Simulation summary

Task: estimate the PBE result for the indium sodium oxide InNaO in P4/mmm (ε$_{biax}$ = +0.75% in the (001) plane).
Answer: lattice parameter a 3.442 angstrom, c 4.506 angstrom, density ρ 4.784 g/cm3, average nearest-neighbour interatomic distance 2.313 angstrom, smallest first-neighbour distance of oxygen 2.253 angstrom and maximum first-shell bond length around oxygen 2.434 angstrom

Q: What does PBE give for lead metastannate (PbSnO$_3$) in Pm$\bar{3}$m (20 GPa)?
A: The lattice parameter a is 3.980 angstrom, the density ρ is 9.848 g/cm3, the average nearest-neighbour interatomic distance is 2.155 angstrom and the mean distance between the tin site and the 6 closest atoms is 1.990 angstrom.
As measured, PbSnO3 (phase not stated) at ambient pressure has a density of 8.1 g/cm³.

Q: What does r2SCAN give for ordered Sn$_{0.25}$Ge$_{0.25}$Si$_{0.5}$O$_2$ in Immm (+2% axial strain in the [100] direction)?
A: The lattice parameter a is 5.851 angstrom, the unit-cell parameter b is 6.085 angstrom, the c is 6.272 angstrom, the density ρ is 5.585 g/cm3, the average nearest-neighbour interatomic distance is 1.824 angstrom and the smallest first-neighbour distance of germanium is 1.876 angstrom.

Task: estimate the r2SCAN result for the titanium molybdenum nitride TiMoN$_2$ in P$\bar{6}$m2 (ε$_{biax}$ = -1% in the (0001) plane).
Answer: lattice parameter a 2.940 angstrom, c 10.46 angstrom, density ρ 7.291 g/cm3, average nearest-neighbour interatomic distance 2.122 angstrom, smallest first-neighbour distance of molybdenum 2.165 angstrom and maximum first-shell bond length around molybdenum 2.192 angstrom

Q: What does r2SCAN give for HfNbTi2Si4 in Pmmm (at 6 GPa)?
A: The lattice parameter a is 3.603 angstrom, the unit-cell parameter b is 4.399 angstrom, the c is 7.528 angstrom, the density ρ is 6.673 g/cm3, the average nearest-neighbour interatomic distance is 2.578 angstrom and the smallest first-neighbour distance of niobium is 2.655 angstrom.

Task: estimate the PBEsol result for tetragonal STO (-1.5% axial strain in the [001] direction).
Answer: lattice parameter a 5.520 angstrom, c 7.699 angstrom, density ρ 5.196 g/cm3, average nearest-neighbour interatomic distance 2.081 angstrom, smallest first-neighbour distance of oxygen 1.925 angstrom and maximum first-shell bond length around oxygen 1.956 angstrom
In the lab, unstrained SrTiO3 (I4/mcm) shows a = 5.511, c = 7.796 Å (diffraction). In the lab, unstrained SrTiO3 (Pm-3m) shows a density of 5.12 g/cm³ (293 K).

Q: What does rev-vdW-DF2 give for ScGe$_2$SbTe$_5$ in P3m1?
A: The lattice parameter a is 4.216 angstrom, the c is 17.05 angstrom, the density ρ is 6.012 g/cm3, the average nearest-neighbour interatomic distance is 2.929 angstrom, the smallest first-neighbour distance of germanium is 2.903 angstrom and the maximum first-shell bond length around germanium is 3.102 angstrom.

Q: What does PBEsol give for TaZrCN in P3m1 (-1.2% axial strain in the [1$\bar{1}$00] direction)?
A: The lattice parameter a is 3.036 angstrom, the c is 5.775 angstrom, the density ρ is 10.65 g/cm3, the average nearest-neighbour interatomic distance is 2.242 angstrom, the smallest first-neighbour distance of nitrogen is 2.234 angstrom and the maximum first-shell bond length around nitrogen is 2.324 angstrom.

Task: estimate the PBEsol result for ordered W$_{0.6}$Mo$_{0.4}$N in Amm2 (ε$_{biax}$ = +0.8% in the (100) plane).
Answer: lattice parameter a 2.841 angstrom, unit-cell parameter b 2.865 angstrom, c 24.85 angstrom, density ρ 13.36 g/cm3, average nearest-neighbour interatomic distance 2.169 angstrom and smallest first-neighbour distance of nitrogen 2.154 angstrom

Q: What does PBE give for the tantalum germanide Ta$_5$Ge$_3$ in I4/mcm (+0.5% axial strain in the [110] direction)?
A: The lattice parameter a is 6.677 angstrom, the c is 12.08 angstrom, the density ρ is 13.84 g/cm3, the average nearest-neighbour interatomic distance is 2.651 angstrom, the smallest first-neighbour distance of germanium is 2.576 angstrom and the maximum first-shell bond length around germanium is 3.021 angstrom.
Measurements on unstrained Ta5Ge3 (α, tetragonal, I4/mcm) find a = 6.6, c = 12.01 Å.

Task: estimate the PBE+D3(BJ) result for ordered SnS$_{0.5}$Se$_{1.5}$ in P3m1 (ε$_{biax}$ = -2.25% in the (0001) plane).
Answer: lattice parameter a 3.712 angstrom, c 12.17 angstrom, density ρ 5.790 g/cm3, average nearest-neighbour interatomic distance 2.663 angstrom, smallest first-neighbour distance of sulfur 2.601 angstrom and maximum first-shell bond length around sulfur 2.601 angstrom

Task: estimate the PBEsol result for intermetallic CaMgMn$_2$Bi$_4$ in Pmm2 (4 GPa).
Answer: lattice parameter a 4.368 angstrom, unit-cell parameter b 4.375 angstrom, c 9.625 angstrom, density ρ 9.120 g/cm3, average nearest-neighbour interatomic distance 2.921 angstrom and smallest first-neighbour distance of magnesium 3.060 angstrom

Task: estimate the PBE result for ordered Ge$_{0.5}$Si$_{0.5}$O$_2$ in Cm (Cm ordering, 75% unlike pairs).
Answer: lattice parameter a 9.901 angstrom, unit-cell parameter b 10.51 angstrom, c 5.138 angstrom, density ρ 2.383 g/cm3 and average nearest-neighbour interatomic distance 1.672 angstrom

Q: What does PBE+D3(BJ) give for titanium disulfide (TiS$_2$) in P$\bar{3}$m1?
A: The lattice parameter a is 3.356 angstrom, the c is 5.512 angstrom, the density ρ is 3.458 g/cm3, the average nearest-neighbour interatomic distance is 2.408 angstrom, the smallest first-neighbour distance of sulfur is 2.408 angstrom and the maximum first-shell bond length around sulfur is 2.408 angstrom.
When it is measured, a = 3.408, c = 5.701 Å (CdI2 type) and the density is 3.242 g/cm³ (CdI2 type, single crystal, measured density).

Task: estimate the PBEsol result for La2PbSnS6 in P21/c.
Answer: lattice parameter a 9.769 angstrom, unit-cell parameter b 6.693 angstrom, c 7.480 angstrom, density ρ 5.406 g/cm3, average nearest-neighbour interatomic distance 2.656 angstrom and interaxial angle β in the conventional cell 90.39 deg

Task: estimate the PBEsol result for ordered PdGe$_{0.5}$Si$_{0.5}$ in P2$_1$/m.
Answer: lattice parameter a 5.627 angstrom, unit-cell parameter b 3.496 angstrom, c 6.182 angstrom, density ρ 8.563 g/cm3, average nearest-neighbour interatomic distance 2.450 angstrom and interaxial angle β in the conventional cell 90.04 deg

Task: estimate the PBE result for the strontium calcium molybdenum oxide Sr$_2$CaMoO$_6$ in Fm$\bar{3}$m (1.5 GPa).
Answer: lattice parameter a 8.290 angstrom, density ρ 4.749 g/cm3, average nearest-neighbour interatomic distance 2.152 angstrom, smallest first-neighbour distance of oxygen 1.918 angstrom, maximum first-shell bond length around oxygen 1.918 angstrom and relative change in volume ΔV/V$_0$ -1.254 %

Q: What does PBEsol give for GaB$_4$P$_5$ in Cm (ε$_{biax}$ = +2.4% in the (001) plane)?
A: The lattice parameter a is 11.26 angstrom, the unit-cell parameter b is 3.381 angstrom, the c is 8.173 angstrom, the density ρ is 3.301 g/cm3, the average nearest-neighbour interatomic distance is 2.013 angstrom and the smallest first-neighbour distance of phosphorus is 1.966 angstrom.

Task: estimate the r2SCAN result for intermetallic PtSn$_4$ in Ccce (-1.5% axial strain in the [001] direction) (remark: doubtful: the k-mesh, or the interpolation on it, may be too coarse).
Answer: lattice parameter a 6.480 angstrom and c 6.361 angstrom
Experimentally, PtSn4 (orthorhombic PtSn4, Ccce) has a = 6.418, b = 11.366, c = 6.384 Å (Ccce setting, diffraction refinement, on the paper's own axes).

Q: What does r2SCAN give for In$_3$P$_2$As in P3m1 (ε$_{biax}$ = -0.5% in the (0001) plane)?
A: The lattice parameter a is 4.201 angstrom, the c is 10.38 angstrom, the density ρ is 5.038 g/cm3, the average nearest-neighbour interatomic distance is 2.567 angstrom, the smallest first-neighbour distance of indium is 2.555 angstrom and the maximum first-shell bond length around indium is 2.637 angstrom.

Task: estimate the PBE result for intermetallic PdFeCo in I4mm (remark: doubtful).
Answer: lattice parameter a 2.898 angstrom, c 9.284 angstrom and mean distance between the palladium site and the 12 closest atoms 2.742 angstrom

Task: estimate the PBE+D3(BJ) result for NaYF$_2$I$_2$ in R3m.
Answer: lattice parameter a 4.148 angstrom, c 30.97 angstrom, density ρ 4.358 g/cm3 and average nearest-neighbour interatomic distance 2.566 angstrom

Task: estimate the PBE result for Cr2CoGa in Fm-3m (at 3 GPa).
Answer: lattice parameter a 5.874 angstrom, density ρ 7.625 g/cm3, average nearest-neighbour interatomic distance 2.543 angstrom, smallest first-neighbour distance of cobalt 2.543 angstrom, maximum first-shell bond length around cobalt 2.543 angstrom and relative change in volume ΔV/V$_0$ -1.817 %

Q: What does PBE give for Ga3PAs2 in P3m1?
A: The lattice parameter a is 4.008 angstrom, the c is 9.821 angstrom, the density ρ is 4.741 g/cm3 and the average nearest-neighbour interatomic distance is 2.435 angstrom.